Calculated properties

crystal & symmetry & case & measured & theory & remark & theoretical electronic band gap [eV] \\
\hline
SrFe$_{2}$As$_{2}$ & I4/mmm & - & - & optB88-vdW & - & 0.00 \\
tetragonal FeSe & - & - & - & HSEsol & - & 1.61 \\
Na2Ta4O11 & R-3c & - & band gap 4.3 eV (powder) & vdW-DF2 & - & 3.37 \\
T′-Nd2CuO4 & I4/mmm & - & - & HSE06 & 4f levels left out & 2.34 \\
K2ZnSn2Se6 & P4/ncc & on the r2SCAN+rVV10 structure & K2ZnSn2Se6 (tetragonal): band gap 1.71 eV & r2SCAN0 & - & 3.37 \\
Bi$_{3}$O$_{4}$Cl & C2/c & structure from r2SCAN relaxation & band gap 3.16 eV (powder, optical absorption edge) & G₀W₀@r2SCAN, plus r2SCAN's shift by spin-orbit coupling & - & 3.75 \\
olivine-type LiNiPO$_{4}$ & - & - & optical gap 5.1 eV (powder, main absorption edge in diffuse reflectance) & revPBE+D3 & D3 may have made this false & 1.54 \\
Tl2Cu2SnS4 & Ibam & on the r2SCAN structure & band gap 1.4 eV (powder) & HSE06 with spin-orbit coupling & - & 0.91 \\